RbPrSe2 (space group R-3m) | DFT-PBEsol | spin polarisation of the electronic states near the Fermi level: 100 %
Mo4GaTe4Se4 (space group F-43m), biaxially strained by +0.75% in the (001) plane | TM (remark: doubtful: the smearing may have much effect on the result) | total magnetic moment per atom: 0.07 μ_B/atom
Pb3SeOI2 (space group Cm) | DFT-r2SCAN | ΔEf: -0.85 eV/atom
Ca2RuO4 (space group Cmce), at 12 GPa | DFT-HSE06 | largest single-site spin moment (m_max): 1.491 μB; vs experiment: Ca2RuO4 (Pbca): ordered moment = 1.3 μB (for Ru, by neutron diffraction, on a powder)
Sr2Mn4Si3Ge (space group Amm2) | optB86b-vdW (remark: doubtful: it includes the strain energy of another functional's geometry) | ΔEf: -0.33 eV/atom
orthorhombic CdTiO3 (space group Pnma), uniaxial strain ∥ [001]: +0.8% | DFT-r2SCAN | V/N: 11.1 Å3/atom; vs experiment: unstrained CdTiO3 (Pna21): volume = 11.03 Å³/atom (diffraction)
Mg5ZnSSe5 (space group R3) | DFT-HSE06 | density ρ: 3.382 g/cc | mean NN distance: 2.481 Å | cell parameter a: 7.199 Å | unit-cell edge length c: 20.14 Å | Zn-site bond length averaged over the 4 nearest neighbours: 2.476 Å
ZrTaNb (space group P3m1), biaxially strained by -3.6% in the (0001) plane | SevenNet-0 (machine-learned potential) | V/N: 19.0 Å3/atom